Calculated properties

[GGA-PBEsol] Ba4La2Cu5TaO14 [P4/mbm]: density = 7.04 g/cm³, energy above competing phases = -2 meV/atom, states at Fermi level = 0.26 per eV per atom
[r²SCAN+U+rVV10] FeO(ClO4) [C2/c]: largest atomic moment = 3.66 μB, magnetisation = 0.00 T, lead of parallel spins over the best other order = -207 meV per magnetic atom
[r²SCAN+rVV10] Tl6SiCS7 (11-23) surface [R3] (remark: perhaps lowered by a distortion): surface energy = 0.30 J/m²
[r²SCAN] Ca2AgSi3 [Fmmm]: energy of formation = -0.52 eV per atom
[r²SCAN+rVV10] Cs6Zn2O5 [Cm]: energy of formation = -1.43 eV per atom
[r²SCAN] PrRu2Si2 [P4/nmm], (001) surface: surface energy = 1.61 J/m²
[r²SCAN+U+rVV10] copper monoxide [P-1]: shear modulus = 47 GPa, Young's modulus = 126 GPa [experimental value: CuO (C2/c): shear modulus 47 GPa (polycrystal, measured elastic data extrapolated to full density), Young's modulus 125 GPa (polycrystal, measured elastic data extrapolated to full density)]
[r²SCAN] ScNi4Si [Cccm], (021) surface, no spin: surface energy = 2.10 J/m²
[GGA-PBEsol] RuIr2Al2Si [P4mm]: density = 12.03 g/cm³, energy above competing phases = 54 meV/atom, states at Fermi level = 0.26 per eV per atom
[r²SCAN] HfZrO4 [I41/a], (112) surface: surface energy = 1.30 J/m²
[r²SCAN] Sc5Ni3 [Pnma]: energy of formation = -0.32 eV per atom
[r²SCAN] Ag3Po2 [P21/m]: shear modulus = 9 GPa, Young's modulus = 24 GPa
[r²SCAN+rVV10] Na3NbSe4 (110) surface [Fdd2]: surface energy = 0.30 J/m²
[r²SCAN] RbCa3Nb4O13 [Pmc21], treated as non-magnetic: density = 4.51 g/cm³, cohesive energy = 6.39 eV/atom, states at Fermi level = 0.093 per eV per atom
[HSE] LiY7Cu16O32 [P1] (remark: the magnetic order is undecided): net moment = 0.04 μB per atom
[r²SCAN+U] SrCdFeGaO5 [P212121]: largest atomic moment = 3.91 μB, magnetisation = 0.00 T, lead of parallel spins over the best other order = -188 meV per magnetic atom
[r²SCAN] Hf2Sn (101) surface [Pnma]: surface energy = 1.71 J/m²
[r²SCAN] Ta2BN (010) surface [Cmcm]: surface energy = 1.79 J/m²
[r²SCAN] CaLaGaHfO6 (010) surface [Pc]: ionization potential = 6.30 eV
[learned potential, on a structure that it relaxed and DFT didn't] L21 Cu2TiIn (110) surface: adsorption energy of CO by a learned potential, on a structure that it relaxed and DFT didn't = -1.71 eV
[r²SCAN] Hf2Zr5B4N4 (10-17) surface [R-3m]: surface energy = 2.32 J/m²
[r²SCAN] ThTcCoSi2 (116) surface [I-4m2], treated as non-magnetic: surface energy = 1.82 J/m²
[r²SCAN+rVV10] CuCdZnTe3 [C2/m]: shear modulus = 13 GPa, Young's modulus = 35 GPa
[r²SCAN+rVV10] Ba2Pt3Ge3 [P63/mcm]: net moment = 0.00 μB per atom